Computed values

[HSE06 hybrid DFT] Te2SeSO8 in No. 8: mean atomic volume = 15.6 Å³ per atom
[HISS] Nb-Ti-V compound Nb2Ti3V4 in No. 164, (0001) in-plane biaxial strain of -1%: mean atomic volume = 15.3 Å³ per atom
[r2SCAN-L] CrPt5P (chromium platinum phosphide) in No. 123, FM: theoretical bandgap = 0.00 eV
[HSEsol] Ca-Cu compound CaCu in No. 194, keeping the SrCu lattice: theoretical bandgap = 0.00 eV
[DFT (PBEsol)] Ta-V compound Ta4V5 in No. 139: minimum optical phonon frequency ω_min at the Γ point (imaginary modes negative) = 84.84 cm⁻¹
[HSE06 hybrid DFT] L12 Ni3Fe, (111) in-plane biaxial strain of +3%: theoretical bandgap = 0.00 eV
[PET-OMat-S (machine-learned potential)] Mn-Co-Pt-Ni compound Mn2CoPt2Ni3 in No. 38 (remark: without LO-TO splitting): top zone-centre optical mode = 257 cm⁻¹
[DFT (PBEsol)] stannite Ag2ZnGeSe4: mean atomic volume = 24.2 Å³ per atom
[r2SCAN meta-GGA] Ca-Pt compound Ca5Pt4 in No. 12, (001) in-plane biaxial strain of +0.75%: maximum distance from Ca to its first-shell neighbors = 3.269 Å, εzz (z normal to the (001) plane) = -0.877 %
[HSE06 hybrid DFT] Mg3Y3PtCuAl in No. 174 (remark: doubtful): average DOS within approximately ±0.2 eV of the Fermi level = 0.565 states/eV per atom
[DFT (PBEsol)] W-Pt-Ti compound WPt6Ti5 in No. 65: enthalpy of formation = -0.83 eV per atom
[DFT (PBEsol)] La2YSbAs in Pmc21, on the lattice of La2YSbP: average DOS within approximately ±0.2 eV of the Fermi level = 0.921 states/eV per atom
[r2SCAN meta-GGA] zinc-blende GaSb in F-43m, -0.8% biaxial strain in the (001) plane: calculated density = 5.565 g/cm³, average nearest-neighbour interatomic distance = 2.648 Å, d_min(Ga–first shell) = 2.648 Å, maximum distance from Ga to its first-shell neighbors = 2.648 Å, εzz (z normal to the (001) plane) = 0.682 %; vs observed: unstrained GaSb (F-43m): density = 5.6137 g/cm³ (single crystal, 298 K)
[DD-r2SCANH] Ba2MgSeO6 in No. 225, (001) in-plane biaxial strain of +2.4%: strong-absorption onset (α = 10 μm⁻¹) = 5.126 eV, spectral reflectance at 589 nm = 10.12 %, 589 nm refractive index = 1.933, 589 nm extinction coefficient = 0.000, 193 nm refractive index = 1.984, 193 nm extinction coefficient = 0.168
[PBEsol+DMFT] Fe2Pd2Ni5 in C2/m, +3% biaxial strain in the (010) plane, other dimensions held: largest paramagnetic-state d-shell local moment at long times = 2.727 Bohr magnetons, maximum equal-time d-shell moment = 2.890 Bohr magnetons
[HSE06 hybrid DFT] Hg2GeTe4 in No. 82, (100) in-plane biaxial strain of -1%: theoretical bandgap = 0.80 eV; vs observed: unstrained Hg2GeTe4 (I-4): band gap = 0.4 eV (polycrystal, Goldsmid-Sharp estimate from the measured Seebeck maximum)